{"formula": "Ga27BiAs26", "sg": "F-43m", "xc": "r²SCAN", "calculated bandgap [eV]": 0.8}
{"formula": "BaTa2O6", "sg": "P-31m, No. 162", "xc": "GW (G0W0 from r2SCAN)", "calculated bandgap [eV]": 6.6, "measured": "BaTa2O6 (orthorhombic): band gap 4.1 eV"}
{"formula": "GaN", "xc": "r²SCAN", "calculated bandgap [eV]": 2.3, "measured": "band gap 3.5 eV (bulk)"}
{"formula": "YSiI", "sg": "P-3m1, No. 164", "xc": "r2SCAN+rVV10", "calculated bandgap [eV]": 0.0}
{"formula": "ScZrAu2", "sg": "Pm, No. 6", "xc": "r²SCAN", "calculated bandgap [eV]": 0.0}
{"formula": "LiRhGa2", "sg": "Fm-3m, No. 225", "xc": "r2SCAN+rVV10", "calculated bandgap [eV]": 0.0, "measured": "band gap 0 eV (a metal, no gap)"}
{"formula": "AlN", "xc": "HSE06", "calculated bandgap [eV]": 5.6, "measured": "band gap 6.28 eV (hexagonal, 0 K)"}
{"formula": "ScAuSi", "sg": "P-6m2", "xc": "r²SCAN", "calculated bandgap [eV]": 0.0}